| Compound | Space group | System | experiment | Method | Result |
|---|---|---|---|---|---|
| α-LiAlSi₂O₆ (001) | - | d_slab = 4.9 Å | - | HISS | computed minimum vertical band gap 5.499 eV |
| rhombohedral ordered K₂.₅Li₀.₅Sb (101̄0) | #166 | d_slab = 5.1 Å | - | HISS | computed minimum vertical band gap 0.551 eV |
| Si7C | I-42m | - | - | HISS | computed minimum vertical band gap 1.294 eV |
| orthorhombic Ag₃PSe₄ (100) | #31 | d_slab = 3.9 Å | - | HSE12 | computed minimum vertical band gap 2.492 eV |
| Li2ZrF6 | P-31m | - | - | SOGGA | computed minimum vertical band gap 6.947 eV |
| monoclinic ordered InP₀.₅As₀.₅ (010) | #8 | d_slab = 8.5 Å | - | HSE06 | computed minimum vertical band gap 1.692 eV |
| cubic SrAuP | #198 | - | - | HISS | computed minimum vertical band gap 1.641 eV; orientationally averaged effective hole mass (harmonic average) 0.642 m_e |
| In2Al3Sb5 | I-4m2 | - | - | PBEsol | computed minimum vertical band gap 0.657 eV |
| TiO2-II | Pbcn | (110) surface, 3.5 Å film | bulk TiO2 (anatase, I41/amd): smallest direct gap 3.98 eV (experiment quoted from earlier work) | HSE06 | computed minimum vertical band gap 5.019 eV |
| monoclinic Cs₂Ge₃Te₅ (010) | #12 | d_slab = 4.3 Å | - | LDA | computed minimum vertical band gap 0.703 eV |
| monoclinic OsBiSe (010) | #14 | d_slab = 16.0 Å | - | HISS | computed minimum vertical band gap 0.986 eV |
| orthorhombic ordered Cd₀.₈Hg₀.₂S₀.₆Se₀.₄ (010) | #44 | d_slab = 10.5 Å | - | GW (G0W0@r2SCAN) | computed minimum vertical band gap 2.502 eV |
| In2Ga2Se5Te | Cm | - | - | HSE06+D3(BJ) | computed minimum vertical band gap 0.924 eV |
| Cs5CuSb2 | R-3m | - | - | HSE06 | computed minimum vertical band gap 1.811 eV |
| tetragonal Au₂ZnAt₄ | #121 | - | - | HSE06 | computed minimum vertical band gap 1.005 eV |
| hexagonal AlSe | #186 | two-dimensional (2D) nanosheet, 1-layer | - | r2SCAN | computed minimum vertical band gap 3.017 eV |